Computed values

formula & symmetry & system & expt. & theory & remark & ω$_{max}$(Γ) [1/cm] \\
\hline
YMnSb$_{2}$ & P4/nmm & - & - & PET-OMat-S (machine-learned potential) & without LO-TO splitting & 181 \\
LiHfPtGa & F-43m & - & - & MACE-MPA-0 (machine-learned potential) & without LO-TO splitting & 407 \\
Fe$_{2}$NiIrGe$_{8}$ & Immm & - & - & SevenNet-l3i5 (machine-learned potential) & without LO-TO splitting & 329 \\
CdZr$_{3}$Se & Cmcm & - & - & DFT (PBEsol) & without LO-TO splitting & 326 \\
C$_{32}$H$_{34}$N$_{2}$O$_{2}$S$_{2}$ & P$\bar{1}$ & at 4.5 gigapascals & - & rVV10 & doubtful: the cell isn't fully relaxed; without LO-TO splitting & 3215 \\
H2TaNbO6 & R3 & - & - & MACE-MPA-0 (machine-learned potential) & without LO-TO splitting & 1251 \\
RbNaIrF6 & P312 & - & - & DFT (PBEsol) & without LO-TO splitting & 593 \\
InGa$_{4}$Al$_{2}$P$_{7}$ & R3m & - & - & SevenNet-0 (machine-learned potential) & without LO-TO splitting & 384 \\
Mg2Sc2MnS6 & C2/m & - & - & MACE-MPA-0 (machine-learned potential) & without LO-TO splitting & 305 \\
K$_{2}$Sn$_{2}$O$_{5}$ & C2/m & - & - & MACE-MPA-0 (machine-learned potential) & without LO-TO splitting & 721 \\
rubidium uranate & Cmmm & - & - & DFT (PBEsol) & without LO-TO splitting & 694 \\
V$_{2}$GaO$_{6}$ & C2/m & - & - & SevenNet-l3i5 (machine-learned potential) & without LO-TO splitting & 777 \\
C$_{9}$H$_{9}$ClO$_{3}$ & P2$_{1}$ & at 1 gigapascals & - & rVV10 & without LO-TO splitting & 3155 \\
carbon dioxide & P4$_{2}$/mnm & at 1.5 gigapascals & CO2 (alpha-CO2 (cubic), Pa-3): highest zone-centre phonon = 2344 cm⁻¹ (film, 65 K, infrared transmission spectroscopy) & HSE06+D3 & without LO-TO splitting & 2435 \\
RbLiPb$_{2}$S$_{3}$ & Cm & - & - & PET-MAD-S 1.6 (machine-learned potential) & doubtful: it relaxed to a cell whose proportions differ from the given one's by over 8%; without LO-TO splitting & 413 \\
AuHg$_{2}$GaS$_{4}$ & I$\bar{4}$2m & - & - & DFT (PBEsol) & without LO-TO splitting & 330 \\
Ba$_{2}$Ag$_{2}$ZnO$_{2}$Se$_{2}$ & I4/mmm & - & - & SevenNet-0+D3(BJ) (machine-learned potential) & without LO-TO splitting & 361 \\
CrPt2 & Immm & - & - & DFT (PBEsol) & not the ground state; doubtful; without LO-TO splitting & 208 \\
BaSnCl$_{4}$ & P4/mmm & - & - & GAM & without LO-TO splitting & 193 \\
CoRuAg$_{14}$ & Cmmm & - & - & PET-OMat-S (machine-learned potential) & without LO-TO splitting & 181 \\
TaCr$_{2}$Mo$_{8}$ & C2/m & - & - & SevenNet-l3i5 (machine-learned potential) & without LO-TO splitting & 222 \\
LiGe$_{2}$ & R$\bar{3}$m & - & - & DFT (PBEsol) & without LO-TO splitting & 393 \\
TiNb$_{2}$Cd & P4$_{2}$/mmc & - & - & PET-OMat-S (machine-learned potential) & without LO-TO splitting & 254 \\
rock-salt InSb & Fm-3m & - & InSb (zincblende, F-43m): highest zone-centre phonon = 179.6 cm⁻¹ (300 K, polarized micro-Raman) & DFT (PBEsol) & without LO-TO splitting & 108 \\
Ba4SrCaN2Bi2 & Cmmm & - & - & DFT (PBEsol) & without LO-TO splitting & 321 \\
BaPdS$_{3}$ & P6$_{3}$/mmc & - & - & MACE-MPA-0 (machine-learned potential) & without LO-TO splitting & 309 \\
Pt$_{4}$Au$_{2}$Se$_{3}$S$_{3}$ & P3m1 & - & - & MACE-MPA-0 (machine-learned potential) & without LO-TO splitting & 300 \\
Cr$_{2}$CoGe & F$\bar{4}$3m & - & - & SevenNet-0 (machine-learned potential) & without LO-TO splitting & 217 \\
Cd$_{3}$SeTe$_{2}$ & P$\bar{3}$m1 & - & - & DFT (r2SCAN) & without LO-TO splitting & 140 \\
Ba2AgTl4Al3 & P-4m2 & - & - & HSEsol & without LO-TO splitting & 261 \\
Zr$_{3}$Pt$_{4}$P$_{4}$ & I$\bar{4}$2m & - & - & DFT (PBEsol) & without LO-TO splitting & 326 \\
Ba3Pd2Ag2 & Immm & - & - & PET-OMat-S (machine-learned potential) & without LO-TO splitting & 136 \\